{"formula": "KN3 (potassium azide)", "sg": "Pnnm", "measured": "KN3 (I4/mcm): formation enthalpy = -1.4 kJ/mol (298 K)", "xc": "r2SCAN+rVV10", "energy of formation [eV per atom]": -0.20}
{"formula": "IPTe", "sg": "P3m1", "xc": "optB86b-vdW", "volume [Å³ per atom]": 29.5}
{"formula": "MoTe2O7", "sg": "P21/c", "measured": "volume = 14.65 Å³/atom (diffraction)", "xc": "r2SCAN", "volume [Å³ per atom]": 15.0}
{"formula": "Ba2IP7", "sg": "P21/m", "xc": "r2SCAN+rVV10", "net moment [μB per atom]": 0.00}
{"formula": "Ba2F2LiN", "sg": "Immm", "xc": "r2SCAN", "energy of formation [eV per atom]": -2.26}
{"formula": "GeSb2Te4", "sg": "R3m", "xc": "optB86b-vdW", "net moment [μB per atom]": 0.00}
{"formula": "Cu8Li15Sn6", "sg": "P-3", "xc": "r2SCAN", "redness a* less yellowness b*": -29}
{"formula": "BeP2O6", "sg": "Cc", "xc": "r2SCAN+rVV10", "net moment [μB per atom]": 0.00}